Calculated properties

crystal & space group & system & method & remark & result & experiment \\
\hline
Ba$_{2}$GeSe$_{2}$TeS & Pm & - & r2SCAN & - & mass density 4.826 g/cm3; mean distance to the closest neighbouring atom 2.616 Å; length of lattice vector a 7.248 Å; cell parameter along the b axis 7.237 Å; c lattice constant 9.192 Å; angle between the a and c axes of the conventional cell 108.4 deg & - \\
In4Al2PAs5 & Cm & - & PW91 & - & harmonic mean of the directional hole effective masses 0.086 m₀ & - \\
MoNiAl$_{4}$ & I4/mmm & - & r2SCAN & doubtful & D(E) averaged from about 0.4 eV below to about 0.4 eV above E$_{F}$ 0.352 states/eV per atom & - \\
(001)-oriented clinopyroxene magnesium metagermanate surface & - & film thickness 5.1 Å & PBE+D3(BJ) & doubtful: the cells may differ in a second way, such as a distortion that only some of them made, so their differences needn't come from the stated change & calculated lowest direct bandgap 2.776 eV & bulk MgGeO3 (Pbca): optical gap = 5.68 eV (polycrystal, 295 K, diffuse reflectance) \\
HgIn & R-3m & Si substituting for In, under +2.4% of biaxial strain in the (0001) plane, 12.5% Si & PBEsol & - & length of lattice vector a 3.683 Å; c lattice constant 12.43 Å; average distance from the dopant site to its 6 nearest neighbors 2.813 Å; change in average atomic volume -3.053 % & - \\
In$_{2}$AlGa$_{5}$ & Fmmm & - & PBE & - & mean separation ⟨d⟩ between gallium and its 11 closest neighbors 3.040 Å & - \\
Ga$_{2}$MoO$_{6}$ & P4$_{2}$/mnm & point defect Hg$_{Ga}$, on 1 of 8 sublattice sites & PBE & - & energy of substitution 5.53 eV & - \\
Hf2TiC3 & P-3m1 & - & PET-OMat-S (machine-learned potential) & without LO-TO splitting & highest phonon wavenumber at q = 0 (without LO–TO splitting) 664 cm⁻¹ & - \\
GaAl4As5 & Cm & (010) surface, 4.0 Å film & optB88-vdW & - & electron affinity χ 3.81 eV & - \\
CoPt$_{2}$Ni$_{3}$ & - & slab cut parallel to the (100) plane, film thickness ~13 Å, plane indexed on the ordered lattice, Pd replacing the outermost Pt atoms & PBE+rVV10L & - & work function φ 4.97 eV & - \\
rock-salt indium nitride & Fm-3m & point defect V$_{In}^{0}$, 32-atom simulation cell, In-rich chemical potentials & SevenNet-0 (machine-learned potential) & - & formation energy -0.29 eV & - \\
In$_{3}$GaAl$_{2}$N$_{6}$ & P3m1 & point defect H$_{i}^{0}$, relative to the pure elements, supercell of 36 atoms & PET-OMat-S (machine-learned potential) & - & formation energy 1.13 eV & - \\
(001)-oriented B31 manganese phosphide surface & - & film thickness 11.7 Å & PBE & - & mean distance to the closest neighbouring atom 2.271 Å; slab thickness between the outermost nuclei 10.94 Å; min. internuclear distance 2.251 Å & - \\
In$_{2}$Al$_{3}$Sb$_{5}$ & P1 & - & r2SCAN+D4 & - & calculated largest energy gap near the Fermi level 0.811 eV; calculated energy gap between occupied and unoccupied states 0.811 eV & - \\
(010)-oriented In$_{3}$PAsSb surface & Cm & film thickness 8.9 Å & r2SCAN & - & γ$_{surf}$ 0.52 J/m^2 & - \\
NbWMo$_{2}$S$_{8}$ & Cm & - & PBE+D3(BJ) & doubtful & D(E) averaged from about 0.4 eV below to about 0.4 eV above E$_{F}$ 0.239 states/eV per atom & - \\
(001)-oriented AgAl$_{3}$ surface & C2/m & film thickness 9.9 Å & PBE & - & mean distance to the closest neighbouring atom 2.699 Å; slab thickness between the outermost nuclei 8.240 Å; min. internuclear distance 2.666 Å & - \\
V2MoO8 & P2 & - & LAK & - & cell volume per atom 13.3 Å³ per atom & V2MoO8 (Cmm2): volume = 13.18 Å³/atom (diffraction) \\
low cristobalite (silica) & - & (001) surface, film thickness 5.3 Å & PBE & doubtful: it includes the strain energy of another functional's geometry & γ$_{surf}$ 1.92 J/m^2 & SiO2 (amorphous): mean surface energy = 0.26 J/m² (siloxane (Si-O-Si) surface) \\
(010)-oriented Ga$_{2}$AsCl surface & Pmn2$_{1}$ & film thickness 8.4 Å & r2SCAN+D3(BJ) & doubtful: it includes the strain energy of another functional's geometry & γ$_{surf}$ 0.77 J/m^2 & - \\
Fe3Al & Fm-3m & neutral Al vacancy, 32-atom cell, Al-rich & PBE & - & formation energy 2.49 eV & - \\
B1 zinc oxide & - & - & PBE & - & calculated energy gap 0.97 eV & ZnO (hexagonal): band gap = 3.44 eV (direct, at low temperature) \\
(001)-oriented W$_{2}$MoSi$_{6}$ surface & C222 & film thickness 6.6 Å & r2SCAN & - & γ$_{surf}$ 2.16 J/m^2 & - \\
Mo$_{3}$CP$_{2}$ & R32 & point defect B$_{C}$, on 1 of 4 sublattice sites & PBEsol & - & length of lattice vector a 5.402 Å; c lattice constant 9.192 Å; average distance from the dopant site to its 6 nearest neighbors 2.359 Å; change in average atomic volume 0.562 % & - \\